Calculations on rhombohedral Sc4C2SI (R-3m) with r2SCAN yield a bulk modulus B of 102 GPa.
As measured, ZnCN2 (I-42d) has a volume of 13.16 Å³/atom (293 K, diffraction). Calculations on tetragonal ZnCN2 (I-42d) with r2SCAN yield a mean atomic volume of 13.1 Å³ per atom.
Calculations on cubic Li9Cu7Te8 (F-43m) with r2SCAN+rVV10 yield a shallow-donor binding energy in the hydrogenic effective-mass approximation of 19.5 meV, an effective Bohr radius of a hydrogenic donor of 25.6 Å and a static permittivity εs in the screened Coulomb potential of a point charge of 14.1.
With r2SCAN+U, we obtain for monoclinic CsTiCl3 (C2/m) a saturation magnetisation μ_0M_s of 0.00 T and an E(lowest non-FM order) − E(FM) of -46 meV per magnetic atom.
With the study of adsorption in HSE06+D4 (starting from r2SCAN's structures), we obtain for the (11-20) surface of CaCdHf2O6 (R-3) an energy change on fluorine adsorption using the HSE06 hybrid functional with Grimme's D4 dispersion of 0.10 eV.
Calculations on orthorhombic Ca2HfO4 (Pmc2_1) with r2SCAN yield a bulk modulus B of 136 GPa.
Calculations on rhombohedral Cu2Bi3I2 (R-3m) with r2SCAN+rVV10 yield a shear modulus of 7 GPa and a tensile modulus of 19 GPa.
With HSE06, we obtain for rhombohedral MgBe10C4N2 (R-3m) a theoretical direct gap Eg^dir of 4.29 eV.
Calculations on rhombohedral Rb3NaRuBr6 (R-3c) with r2SCAN+rVV10 yield a mean specific surface energy of the Wulff polyhedron of 0.31 J/m2, a Wulff area fraction of the main facet family of 51 %, a degree of flatness of the equilibrium particle shape of 1, an elongation ratio of the Wulff shape of 1.38, a sphericity of the Wulff shape of 0.93 and a formation energy at a particle size of 5 nm of -1.400 eV atom⁻¹.
Experiment gives SrF2 (Fm-3m) a bulk modulus of 69.1 GPa (isothermal, piston-cylinder compression). With r2SCAN, we obtain for cubic SrF2 (Fm-3m) a bulk modulus B of 74 GPa.
Calculations on rhombohedral AgInO2 (R-3m) (no spin) with r2SCAN yield a ΔHf of -1.13 eV atom⁻¹.
With r2SCAN, we obtain for YSc(BO3)2 (R-3) a mean atomic volume of 10.9 Å³ per atom.
With r2SCAN, we obtain for rhombohedral ordered Ga0.25Al1.75O3 (10-11) (R-3) a specific surface energy of 1.84 J/m2.
Calculations on PrAgTe2 (P-421m) with HSE06 (remark: 4f levels left out) yield a theoretical energy gap of 1.51 eV.
With r2SCAN, we obtain for monoclinic NiRh3O8 (P2) a bulk modulus B of 198 GPa.
With r2SCAN, we obtain for tetragonal LaCuSb2 (P4/nmm) a minimum anti-site pair energy of 1.12 eV.
Calculations on orthorhombic CuCl2 (Pnnm) (bands: r2scan) with r2SCAN yield a bandwidth W of the frontier d states of 0.61 eV, a largest hopping integral in the frontier d bands of 0.096 eV and a spread in frontier d-orbital energies εd of 0.00 eV.
With r2SCAN, we obtain for orthorhombic YPtAl (Pnma) a √⟨v_F²⟩ of 4.42 10⁵ m/s, a Drude plasma frequency for E ∥ a of 3.85 eV, a ħω_p,b of 3.87 eV and a ħω_p,c of 2.88 eV.
With G0W0 with the Wannier-Mott model (from r2SCAN), we obtain for tetragonal ordered MgTe0.75Se0.25 (P-4m2) (remark: with the binding by the Wannier-Mott model) a theoretical optical energy gap from BSE on top of G0W0 of 3.84 eV and a lowest direct excitonic transition energy from G₀W₀ and the Bethe–Salpeter equation of 3.84 eV.
With r2SCAN+rVV10, we obtain for the (001) surface of Os2As2TeSe (P21) (remark: may be polar) a specific surface energy of 1.41 J/m2.
Calculations on interstitial H in LiBeSb (P63mc) with r2SCAN, against HSE06's band edges yield a donor transition level below the conduction band minimum of 1.21 eV, an acceptor level position above Ev of 0.12 eV, an ionization energy of the deepest defect level, measured from the nearer band edge of 0.12 eV and a formation energy of interstitial H⁺ with the Fermi level at the valence band maximum of 1.88 eV.
With r2SCAN+rVV10, we obtain for tetragonal ordered Mg0.25Cd0.75Te (110) (I-42m) a specific surface energy of 0.40 J/m2.
With r2SCAN, we obtain for CrB-type YSi an average vacancy-set energy of 2.14 eV.
Calculations on monoclinic NaLi3V4O12 (C2) with r2SCAN yield a total magnetic moment per atom of 0.00 μB/atom.
With r2SCAN+U, we obtain for trigonal K2V(PO4)2 (P-3) (remark: the magnetic order is undecided) a maximum atomic magnetic moment μ_max of 0.83 μ_B, a saturation magnetisation μ_0M_s of 0.06 T and an E(lowest non-FM order) − E(FM) of 0.0 meV per magnetic atom.
Calculations on hexagonal CeCo3B2 (P6/mmm) with r2SCAN yield a bulk modulus B of 203 GPa.
With r2SCAN, we obtain for the (221) surface of Cr3B2 (P4/mbm) a specific surface energy of 3.26 J/m2.
With r2SCAN, we obtain for the (110) surface of SnP (I4mm) a work function φ of 4.29 eV.
With r2SCAN, we obtain for Pb3HgRu4O14 (C2) a total magnetic moment per atom of 0.00 μB/atom.
With r2SCAN, we obtain for tetragonal Nb3Re2Sb2 (I4/mmm) a mean atomic volume of 20.5 Å³ per atom.
Experimentally, AlF3 (R-3c) has a cohesive energy of 5.35 eV per atom (heats of formation). Experimentally, AlF3 (trigonal, R-3c) has a density of 3.1 g/cm³. With r2SCAN, we obtain for AlF3 (P4/nmm) a density ρ of 2.98 g/cc, an energy above the convex hull of competing phases of 23 meV/atom and an atomisation energy per atom of 5.40 eV atom⁻¹.
Calculations on hexagonal Mg14W14N28H (P-6) with r2SCAN yield a theoretical energy gap of 0.00 eV.